Computed values

compound & space group & system & experiment & theory & remark & result \\
\hline
Ag1 Au1 Cl5 F1 K2 & Fmm2 & - & - & BEEF-vdW & - & calculated electronic band gap 0.93 eV \\
C3 Si1 Zr8 & R$\bar{3}$m & - & - & r2SCAN & - & mass per unit volume 5.791 g/cm³; mean nearest-neighbor separation 2.324 Å; lattice parameter along the a axis 6.740 Å; lattice parameter c 17.36 Å; average distance from the Zr site to the atoms in its nearest-neighbour shell 2.311 Å \\
Pd3 V1 & Fmmm & - & - & PBEsol & - & first-shell V bond distance (max.) 2.713 Å \\
orthorhombic perovskite KNbO$_3$ & - & [001]–[100] shear strain: +3% & - & WC & doubtful: the cells may differ in a second way, such as a distortion that only some of them made, so their differences needn't come from the stated change & effective mass of electrons 0.57 m_0 \\
Co4 Cu1 Sc5 & P4/mmm & - & - & PBEsol+SOC & - & calculated electronic band gap 0.00 eV \\
Hf2 Mn2 Zn1 & Immm & - & - & r2SCAN & - & reflectivity at 589 nm 56.64 %; real part of the complex refractive index at 589 nm 3.083; optical constant k at λ = 589 nm 3.430; real part of the complex refractive index at 193 nm 1.317; optical constant k at λ = 193 nm 2.066 \\
Al1 Te1 & Fm$\bar{3}$m & - & - & HSE06 & - & average DOS within approximately ±0.2 eV of the Fermi level 0.386 states/eV per atom; average Fermi velocity 11.20 10⁵ m/s \\
Ba1 Ge2 Pd1 Si1 & I4mm & under biaxial strain of +1.5% in the (001) plane & - & r2SCAN & - & average volume per atom 21.4 A^3/atom \\
Au & R$\bar{3}$m & - & - & HSE03+SOC & - & average DOS within approximately ±0.2 eV of the Fermi level 0.259 states/eV per atom; average Fermi velocity 13.78 10⁵ m/s \\
Co1 Rh1 W2 & P1 & P1 site ordering, fraction of unlike pairs = 67% & - & r²SCAN+rVV10 & - & calculated electronic band gap 0.00 eV \\
Ca1 O6 Ru1 Sb2 & R3 & -4.5% uniaxial deformation along [0001] & - & PBEsol & - & average volume per atom 13.5 A^3/atom \\
Bi1 Na1 S2 & Cmmm & - & - & PBEsol & - & E$_{form}$ -0.77 eV atom⁻¹ \\
β′-TaRu & - & external pressure of 4 GPa & TaRu (P4/mmm) at ambient pressure: volume = 15.96 Å³/atom (diffraction) & r2SCAN & - & average volume per atom 15.6 A^3/atom \\
Cr1 Mo2 N1 Pd1 & P4/mmm & - & - & PBEsol & - & lowest ω$_{opt}$(Γ) (< 0 if imaginary) -75.05 cm⁻¹ \\
Al1 B1 Cu2 Se4 & I$\bar{4}$ & - & - & r2SCAN & - & lowest ω$_{opt}$(Γ) (< 0 if imaginary) 67.04 cm⁻¹ \\
O6 Sc1 Ta1 Ti1 & P$\bar{3}$1c & - & - & LDA & doubtful: it includes the strain energy of another functional's geometry & E$_{form}$ -3.48 eV atom⁻¹ \\